Calculated properties

GaAuLi2 in F-43m; rSCAN; volume: 14.7 Å³ per atom; vs experimental value: volume 14.81 Å³/atom (diffraction)
ordered Ga0.875Al0.125N in P3m1, +2% biaxial strain in the (0001) plane; HSE06@PBE; calculated band gap: 3.13 eV
WTi2Hf3N6 in Pm; PET-OMat-S (machine-learned potential); volume: 10.8 Å³ per atom
L10 PtNi in P4/mmm; DFT (r2SCAN) (remark: doubtful: it includes the strain energy of another functional's geometry); formation energy: -0.09 eV per atom; vs experimental value: Pt0.5Ni0.5 (alloy, Fm-3m): formation enthalpy -9.264 kJ/mol, or -0.09601 eV/atom (298 K, solid solution, from solid Pt and Ni)
GaBSb2 in P3m1; revPBE; lowest optical phonon at the zone centre (negative if imaginary): 52.17 cm⁻¹
MnTe in P63/mmc; DFT (PBEsol) (remark: doubtful); lattice constant c: 6.190 Å; longest distance from Mn to its first shell of neighbours: 3.095 Å; vs experimental value: a = 4.12, c = 6.7 Å (NiAs type, composition may deviate from nominal)
ordered CdS0.5Se0.5 in P-6m2, -1.2% biaxial strain in the (0001) plane; mBJ; calculated band gap: 1.41 eV
AlGaIn2O6 in P-6m2, +1% biaxial strain in the (0001) plane; DFT (PBE); lowest optical phonon at the zone centre (negative if imaginary): 86.12 cm⁻¹
InCuSi in I4mm; r2SCAN+rVV10 (remark: doubtful); density of states within about 0.2 eV of the Fermi level: 0.413 states/eV per atom; mean Fermi velocity: 10.63 10⁵ m/s
O3-RhNaO2, +3% biaxial strain in the (0001) plane; HSE06@PBE; calculated band gap: 2.71 eV; vs experimental value: unstrained RhNaO2 (R-3m): band gap 1.8 eV (298 K, UV-vis diffuse reflectance)
Zn2HgPAs in P4mm; PBE+D3(BJ); density of states within about 0.2 eV of the Fermi level: 0.325 states/eV per atom
L12 Cu3Pt; DFT (PBEsol); Drude plasma energy (mean over directions): 6.649 eV; resistivity times mean free path, ρλ (mean over directions): 8.651 10⁻¹⁶ Ω m²; Poisson's ratio (Hill average): 0.352; longitudinal speed of sound in a polycrystal: 4.679 km/s; transverse speed of sound in a polycrystal: 2.235 km/s; elastic Debye temperature: 323.7 K
Ni3Pt3Fe2 in P4mm; DFT (PBEsol); lattice constant a: 3.742 Å; lattice constant c: 7.187 Å; density: 14.41 g/cm³; mean distance to the nearest neighbour: 2.520 Å
empressite (AgTe); DFT (PBE); lattice constant a: 20.10 Å; lattice constant b: 8.996 Å; lattice constant c: 4.840 Å; density: 7.149 g/cm³; mean distance to the nearest neighbour: 2.813 Å; vs experimental value: a = 20.1, b = 8.882, c = 4.614 Å (diffraction, on the paper's own axes), density 7.51 g/cm³ (empressite, 298 K, specific gravity)
RuVSi4 in P4/mmm; SevenNet-0 (machine-learned potential); bulk modulus: 144 GPa
FeCoGeSi in P21, +0.5% biaxial strain in the (001) plane; DFT (PBE); lattice constant a: 4.567 Å; lattice constant b: 4.567 Å; lattice constant c: 4.554 Å; density: 7.534 g/cm³; mean distance to the nearest neighbour: 2.333 Å; shortest distance from Si to its first shell of neighbours: 2.315 Å
Ga3InSe2S2 in P3m1, +3% biaxial strain in the (0001) plane; PBE+D3(BJ); strain normal to the (0001) plane: -1.842 %
Ti5TlS8 in C2/m, -2.4% biaxial strain in the (001) plane; DFT (r2SCAN); density of states within about 0.4 eV of the Fermi level: 0.561 states/eV per atom; energy relative to the unstrained cell: 9.774 meV/atom; mean in-plane stress, positive in tension: -3.494 GPa
Co2CaGe2 in I4/mmm; DFT (PBEsol); density of states within about 0.2 eV of the Fermi level: 0.448 states/eV per atom; Drude plasma energy (mean over directions): 3.763 eV; Drude plasma energy (in the basal plane): 3.316 eV; Drude plasma energy (along c): 4.527 eV; resistivity times mean free path, ρλ (mean over directions): 16.72 10⁻¹⁶ Ω m²; resistivity times mean free path, ρλ (in the basal plane): 19.27 10⁻¹⁶ Ω m²
D022 Al3Ti; DFT (r2SCAN); volume: 15.6 Å³ per atom
Pb3CdSn2Te6 in Cmmm; DFT (PBEsol) (remark: doubtful); density of states within about 0.4 eV of the Fermi level: 0.119 states/eV per atom
Na2Cu4S3 in C2/m; SevenNet-0 (machine-learned potential); formation energy: -0.52 eV per atom
klockmannite CuSe in P63/mmc, -1% uniaxial strain along [0001]; DFT (PBEsol); lattice constant a: 3.974 Å; lattice constant c: 17.03 Å; density: 6.096 g/cm³; mean distance to the nearest neighbour: 2.351 Å; shortest distance from Cu to its first shell of neighbours: 2.294 Å; longest distance from Cu to its first shell of neighbours: 2.429 Å; vs experimental value: unstrained CuSe (P63/mmc): density 5.99 g/cm³ (298 K); unstrained CuSe (α, klockmannite, P63/mmc): a = 3.939, c = 17.25 Å (sub-cell, X-ray diffraction)
fluorite-type PtGa2 in Fm-3m, -0.8% biaxial strain in the (001) plane; DFT (r2SCAN); volume: 17.4 Å³ per atom; vs experimental value: unstrained PtGa2 (Fm-3m): volume 17.21 Å³/atom (diffraction)